With HSEsol, we obtain for a sheet of LiF2 (remark: doubtful: this k-mesh is coarse for a metal) a vacuum work function of 10.7 eV.

With DFT-PBE, we obtain for BiScO3 (bismuth scandate) [R3c, rhombohedral] (at 3 GPa) a calculated band gap of 3.1 eV.

Calculations on antiperovskite MgCNi3 (-2.4% biaxial strain in the (001) plane) with DFT-PBE yield a DOS within ~0.2 eV of EF of 0.834 states/eV per atom.

With DFT-r2SCAN, we obtain for Cd3ZnTe2Se2 [Pm] a directionally averaged hole effective mass (harmonic mean) of 0.259 m0.

With DFT-PBEsol, we obtain for TiW [Cmmm, orthorhombic] (-1% biaxial strain in the (001) plane) a maximum distance from W to its first-shell neighbors of 2.724 Å and a relative change in the (001) interplanar spacing of 1.196 %.

Calculations on WC-type vanadium nitride with PW91+SOC (remark: doubtful) yield a DOS within ~0.2 eV of EF of 0.160 states/eV per atom.

With DFT-PBE, we obtain for MgAl2CGe [P3m1] (at 6 GPa) a cell volume per atom of 15 Å³ per atom.

Calculations on ordered W0.75Mo0.25 [R-3m, rhombohedral] (-1% biaxial strain in the (0001) plane) with DFT-r2SCAN yield a DOS within ~0.2 eV of EF of 0.434 states/eV per atom, a ⟨vF⟩ of 8.156 10⁵ m/s, an elastic strain energy of 5.548 meV atom⁻¹ and a mean in-plane stress σ∥ (positive = tensile) of -5.458 GPa.

Calculations on In2GaAl3N6 [P3m1, trigonal] with DFT-PBE yield a lowest optical-branch frequency at the BZ center (negative for an imaginary mode) of 57.31 cm-1.

Calculations on B2 ScRu [Pm-3m] (+1.5% uniaxial strain along [110]) with DFT-PBEsol yield a density ρ of 7.581 g/cm³, an average nearest-neighbor distance of 2.729 Å, a shortest Ru–neighbor distance in the first coordination shell of 2.729 Å, a maximum distance from Ru to its first-shell neighbors of 2.769 Å and a mean transverse normal strain of -0.491 %. Experiment gives unstrained ScRu (B2, Pm-3m) a density of 7.4 g/cm³.

Calculations on Mg3Ir [P63/mmc, hexagonal] (+3% biaxial strain in the (0001) plane) with PET-OMat-S (machine-learned potential) yield an elastic strain energy of 16.45 meV atom⁻¹ and a mean in-plane stress σ∥ (positive = tensile) of 4.524 GPa.

With DFT-PBE, we obtain for cubic hafnium oxide [Fm-3m, cubic] a formation energy from the elements of -3.5 eV atom⁻¹. In the lab, HfO2 (monoclinic, P21/c) shows a formation enthalpy of -1113 kJ/mol (298 K).

With AM05, we obtain for ScNbO4 (scandium niobate) [P-4m2, tetragonal] a directionally averaged hole effective mass (harmonic mean) of 1.292 m0.

Calculations on MgCo6Ge3Si3 [P-6m2, hexagonal] (+2.4% biaxial strain in the (0001) plane) with WC yield a DOS within ~0.4 eV of EF of 0.544 states/eV per atom.

Calculations on RhCoAl2 [P4/mmm, tetragonal] (+0.75% uniaxial strain along [100]) with DFT-PBE yield a lowest optical-branch frequency at the BZ center (negative for an imaginary mode) of 158.0 cm-1.

Calculations on PbSnO2 [P4mm, tetragonal] with optB88-vdW yield a lowest optical-branch frequency at the BZ center (negative for an imaginary mode) of 93.16 cm-1.

Calculations on Sc2InAl2N5 [R-3m, rhombohedral] with DFT-PBEsol yield an electron band mass of 0.40 m0.

With HSE06@PBE, we obtain for Na2O6IBr [Cm, monoclinic] a calculated lowest direct band-gap energy E_dir of 5.392 eV.

With DFT-PBEsol, we obtain for Sc2GaN3 [C2/m, monoclinic] a density ρ of 5.216 g/cm³, an average nearest-neighbor distance of 2.164 Å, a length of lattice vector a of 16.09 Å, a unit-cell parameter b of 3.112 Å, a lattice constant c of 5.421 Å and an angle between the a and c axes of the conventional cell of 108.9 °.

With DFT-PBEsol, we obtain for HfVO4 [Pc, monoclinic] (+2% biaxial strain in the (001) plane) a maximum distance from V to its first-shell neighbors of 2.276 Å and a relative change in the (001) interplanar spacing of -1.648 %.

Calculations on ordered WSe1.5Te0.5 [P3m1, trigonal] (-3% uniaxial strain along [11-20]) with rev-vdW-DF2 yield a length of lattice vector a of 3.347 Å, a lattice constant c of 13.42 Å, a density ρ of 9.508 g/cm³, an average nearest-neighbor distance of 2.567 Å, a shortest W–neighbor distance in the first coordination shell of 2.535 Å and a maximum distance from W to its first-shell neighbors of 2.728 Å.

Calculations on InS (indium monosulfide) [P-6m2, hexagonal] (on the lattice of InSe) with PBE+D3(BJ) (remark: without LO-TO splitting) yield a highest-frequency Γ mode without LO–TO splitting of 260 cm-1. Experimentally, unstrained InS (Pnnm) has a highest zone-centre phonon of 317.6 cm⁻¹ (single crystal, 300 K, Raman scattering).

With DFT-PBEsol, we obtain for SbTe4 [P4/mcc] a cell volume per atom of 31 Å³ per atom.

With DFT-PBEsol, we obtain for ordered Ta0.25Nb0.75N [Pmm2, orthorhombic] (remark: without LO-TO splitting) a highest-frequency Γ mode without LO–TO splitting of 614 cm-1.

With DFT-PBEsol, we obtain for PbSrZr2O6 [R3m, rhombohedral] (remark: doubtful) an electron band mass of 0.46 m0.

With DFT-PBEsol, we obtain for CoAuSn2 [P-3m1, trigonal] a formation energy from the elements of -0.2 eV atom⁻¹.

Calculations on galena (PbS) [Fm-3m] (+1.2% uniaxial strain along [001]) with revPBE yield an elastic strain energy of 1.417 meV atom⁻¹ and a σ (uniaxial, tension positive) of 1.301 GPa.

Calculations on ordered Ga0.5Al0.5N [P3m1, trigonal] (-1% biaxial strain in the (0001) plane) with PBE+D3 yield a calculated band gap of 2.7 eV.

Calculations on PtPdTe2S2 [Pm, monoclinic] (+1.6% biaxial strain in the (001) plane, other dimensions held) with optB88-vdW yield a DOS within ~0.2 eV of EF of 0.350 states/eV per atom, an elastic strain energy of 4.490 meV atom⁻¹ and a mean in-plane stress σ∥ (positive = tensile) of 2.096 GPa.

Calculations on TaTiSi4 [F222] (at 2.5 GPa) with PET-OMat-S (machine-learned potential) yield a cell volume per atom of 14 Å³ per atom.

With DFT-PBEsol, we obtain for WMoO6 [Pmm2] (+1.5% uniaxial strain along [001]) (remark: doubtful: the gap is so narrow that the bands may be inverted) a directionally averaged hole effective mass (harmonic mean) of 1.640 m0.

Calculations on Ti2InC [P63/mmc, hexagonal] (+0.75% uniaxial strain along [11-20]) with DFT-PBEsol yield a calculated band gap of 0.0 eV. When unstrained Ti2InC (P63/mmc) is measured, the band gap is 0 eV (a metal, no gap).